Simulation summary

## AuAgGe4P4 [P2/c]
DFT (LDA) results
calculated E_g: 0.00 eV

## GeS2 [Fd-3m]
GW (G0W0@HSE06) results
calculated E_g: 1.50 eV
observed: GeS2 (phase not stated): band gap 3.4 eV

## WTa3Se8 [P-6m2]
SCAN results
calculated E_g: 0.00 eV

## Mo3Co2NiSi3 [P3m1], uniaxial strain ∥ [1-100]: -2%
r²SCAN+rVV10 results
calculated E_g: 0.00 eV

## BaCrS2 [P4/nmm], spins up-up-down-down
mBEEF results
calculated E_g: 0.44 eV

## MgGeO3 [Pnma], lattice fixed to that of MgSiO3
DFT-PBEsol results
calculated E_g: 4.49 eV
observed: unstrained MgGeO3 (Pbca): optical gap 5.68 eV (polycrystal, 295 K, diffuse reflectance)

## LiAg2VS3Se [Cm]
DFT-HSE06 results
calculated E_g: 1.67 eV

## C3I3As3 [R-3c], pressurized to 3 GPa
DD-r²SCANH results
calculated E_g: 1.79 eV